Simulation summary

Q: What does DFT (r2SCAN) give for Ag4AuSn (space group Amm2, orthorhombic)?
A: The C44 is 20.3 GPa, the C55 is 21.3 GPa and the C66 is 24.6 GPa.

Task: estimate the DFT (r2SCAN) result for BaAlSi5O2N7 (space group P1).
Answer: C45 0.5 GPa, C46 -1.9 GPa and C56 -30.5 GPa

Task: estimate the r2SCAN+U+rVV10 result for Rb2FeI4 (space group P2_1, monoclinic).
Answer: C46 -1.2 GPa

Task: estimate the DFT (r2SCAN) result for Al2HfO5 (space group Cmcm, orthorhombic).
Answer: C44 88.3 GPa, C55 117 GPa and C66 66.9 GPa

Task: estimate the DFT (r2SCAN) result for Ca2LaBiO6 (space group P2_1/c, monoclinic).
Answer: C11 194 GPa, C12 89.3 GPa, C13 69.5 GPa, C22 230 GPa, C23 67.4 GPa and C33 184 GPa

Task: estimate the r2SCAN+rVV10 result for Y4Se3 (space group R-3m, rhombohedral).
Answer: C11 117 GPa, C12 45.9 GPa, C13 54.1 GPa, C33 114 GPa, C44 41.0 GPa and C14 -6.1 GPa

Task: estimate the r2SCAN+U+rVV10 result for FrVBr3 (space group P63/mmc).
Answer: C11 34.6 GPa, C12 11.9 GPa, C13 8.5 GPa, C33 47.2 GPa and C44 7.3 GPa

Q: What does DFT (r2SCAN) give for HfTa2Ga (space group Cmcm, orthorhombic)?
A: The C11 is 218 GPa, the C12 is 86.9 GPa, the C13 is 175 GPa, the C22 is 311 GPa, the C23 is 101 GPa and the C33 is 187 GPa.

Task: estimate the DFT (r2SCAN) result for Zr3Pd3Sb4 (space group I-43d, cubic).
Answer: C11 191 GPa, C12 88.7 GPa and C44 47.3 GPa

Task: estimate the DFT (r2SCAN) result for Cu2WO5 (space group C2/m).
Answer: C46 17.4 GPa

Q: What does DFT (r2SCAN) give for CoZr3S6 (space group R-3, rhombohedral)?
A: The C15 is -9.6 GPa.

Q: What does DFT (r2SCAN) give for CaAg4F6 (space group P1, triclinic)?
A: The C45 is -1.7 GPa, the C46 is -0.6 GPa and the C56 is 8.2 GPa.

Q: What does DFT (r2SCAN) give for Tl (space group Im-3m)?
A: The C11 is 37.0 GPa, the C12 is 30.0 GPa and the C44 is 10.3 GPa.
In experiments on Tl (Im-3m), the C11 is 43 GPa (at 523 K, by inelastic neutron scattering), the C12 is 39 GPa (at 523 K, by inelastic neutron scattering) and the C44 is 12 GPa (at 523 K, by inelastic neutron scattering).

Task: estimate the DFT (r2SCAN) result for ScZrPt4Si2 (space group Amm2, orthorhombic).
Answer: C11 413 GPa, C12 152 GPa, C13 109 GPa, C22 288 GPa, C23 155 GPa and C33 303 GPa

Q: What does DFT (r2SCAN) give for Nb6CuGa (space group Pm-3, cubic)?
A: The C11 is 299 GPa, the C12 is 112 GPa and the C44 is 45.7 GPa.

Task: estimate the r2SCAN+rVV10 result for Cr2TiTe4 (space group C2/m, monoclinic).
Answer: C46 6.9 GPa